| compound | space group | case | theory | remark | result | experiment |
|---|---|---|---|---|---|---|
| BaBiPO6 | P312 | - | DD-RSH-CAM | - | calculated smallest direct gap 4.391 eV | - |
| ordered ZnS0.25Te0.75 | I-42m | - | HSEsol+SOC | - | electron band mass 0.14 m₀ | - |
| GaAl2N2P | P3m1 | - | PBEsol | - | mean density of states in a window of roughly ±0.2 eV centred on EF 0.106 states/eV per atom; ωp (basal plane) 2.543 eV; orientation-averaged ρλ product 46.99 10⁻¹⁶ Ω m²; basal-plane ρλ 39.05 10⁻¹⁶ Ω m² | - |
| CaCdO2 | R-3m | - | SevenNet-l3i5 (machine-learned potential) | - | second-order elastic constant C44 38.58 GPa; Poisson's ratio (Hill) 0.320; longitudinal wave velocity of the polycrystalline aggregate 5.524 km/s; isotropic aggregate VS 2.844 km/s; Debye temperature from elastic constants 394.6 K | - |
| CdI2-type germanium(II) iodide | P-3m1 | - | LDA | without LO-TO splitting | top zone-centre optical mode 180 cm^-1 | - |
| AlPt | Pm-3m | in the ScPt lattice | optB88-vdW | - | mean density of states in a window of roughly ±0.2 eV centred on EF 0.399 states/eV per atom | - |
| CaPdO3 | R-3 | - | r2SCAN | - | E_form -1.66 eV per atom | - |
| Hf3Ga | Pm-3n | - | MS-B86bl | - | mean density of states in a window of roughly ±0.2 eV centred on EF 0.841 states/eV per atom | - |
| LiClF6 | R-3 | - | PBEsol | - | mean nearest-neighbour distance 1.834 Å; c 5.294 Å | - |
| Mn3CrRu4 | Im-3m | - | PBEsol | - | calculated energy band gap 0.00 eV | - |
| B1 hafnium mononitride | - | - | PET-OMAD-S (machine-learned potential) | - | shear modulus (VRH average) 159.6 GPa; isotropic Young's modulus in the Voigt–Reuss–Hill (VRH) scheme 398.4 GPa; second-order elastic constant C11 582.4 GPa; second-order elastic constant C12 104.3 GPa; second-order elastic constant C44 121.1 GPa; Poisson's ratio (Hill) 0.248 | shear modulus = 141 GPa (isotropic average), Young's modulus = 411 GPa (rock salt), C11 = 679 GPa (295 K, neutron scattering), C12 = 119 GPa (rock salt), C44 = 150 GPa (295 K, neutron scattering), Poisson's ratio = 0.28 (sound velocity) |
| Cd2Zn5STe6 | R3m | - | r2SCAN | without LO-TO splitting | top zone-centre optical mode 308 cm^-1 | - |
| CaZrIr2 | P4/mmm | -1.5% equibiaxial strain in (001) | r²SCAN+SOC | - | mean atomic volume 18.5 Å³/atom | - |
| NiFe5 | P2/m | - | r2SCAN | without LO-TO splitting | top zone-centre optical mode 312 cm^-1 | - |
| Sr2CaAl | P4mm | - | r2SCAN | - | mean atomic volume 40.0 Å³/atom | - |
| ordered Hf0.5Zr0.5Cu | P4mm | - | r2SCAN | without LO-TO splitting | top zone-centre optical mode 205 cm^-1 | - |
| CuGa3P2Se2 | P-4m2 | - | r2SCAN | - | electron band mass 0.11 m₀ | - |
| NaAuAl2Se4 | I-4 | - | r2SCAN | - | mean atomic volume 25.2 Å³/atom | - |
| SrNi2Si2 | I4/mmm | - | MACE-MPA-0 (machine-learned potential) | - | E_form -0.56 eV per atom | - |
| CaMgZn2Ga | I-4m2 | - | PET-MAD-S 1.6 (machine-learned potential) | - | mean atomic volume 20.1 Å³/atom | - |
| zinc-blende gallium(III) nitride | - | +3% equibiaxial strain in (110), other strain components zero | PBEsol | - | strain energy per atom 26.06 meV atom⁻¹; mean in-plane stress σ∥ (positive = tensile) 12.21 GPa | - |
| C2BrNO | P-1 | - | r²SCAN+D3(BJ) | - | electron band mass 3.29 m₀ | - |
| Y4AsBi2Sb | Cmmm | - | PBEsol | - | mean density of states in a window of roughly ±0.4 eV centred on EF 0.172 states/eV per atom; shear modulus (VRH average) 38.38 GPa; isotropic Young's modulus in the Voigt–Reuss–Hill (VRH) scheme 96.47 GPa; maximum zone-centre vibrational frequency of the computational cell 190.8 cm^-1; alloy formation enthalpy from the Cmmm parent compounds Y4AsSb3 and Y4AsBi3 12.17 meV atom⁻¹; Poisson's ratio (Hill) 0.257 | - |
| Hf2PdSi2 | Immm | - | PBEsol | - | E_form -0.93 eV per atom | - |